First-principles data

Compound & Symmetry & System & Theory & Remark & Result & observed \\
\hline
Sr2ZnSn3O9 & P4/mmm & at p = 4.5 GPa & rigid-ion Morse (force field) & - & volume 12.9 Å³ per atom & - \\
Ru3Ni & Immm & - & PET-OMat-S (machine-learned potential) & - & lowest optical phonon at the zone centre (negative if imaginary) -108.2 cm⁻¹ & - \\
LaScO3 & P3m1 & - & DFT (PBEsol) & - & mean electron mass 1.01 electron masses & - \\
Cu6ZnGe & P-6m2 & - & PET-OMAD-S (machine-learned potential) & without LO-TO splitting & top optical phonon 241 cm⁻¹ & - \\
LuRu3B2 & P6/mmm & +3% isotropic strain within the (0001) plane & rSCAN & - & calculated band gap 0.00 eV & unstrained LuRu3B2 (P6/mmm): band gap = 0 eV (a metal, no gap) \\
ordered Sr0.5Ca0.5NbO3 & P4/mmm & - & MACE-MPA-0 (machine-learned potential) & without LO-TO splitting & top optical phonon 619 cm⁻¹ & - \\
ordered W0.75Mo0.25SeTe0.75S0.25 & Pm & - & PBE+D3(BJ) & - & shortest distance from Se to its first shell of neighbours 2.526 Å; longest distance from Se to its first shell of neighbours 2.549 Å & - \\
TiBr2 & - & sheet & DFT (PBEsol) & doubtful: the gap is so narrow that the bands may be inverted & hole mass (harmonic mean over directions) 1.595 m_e & - \\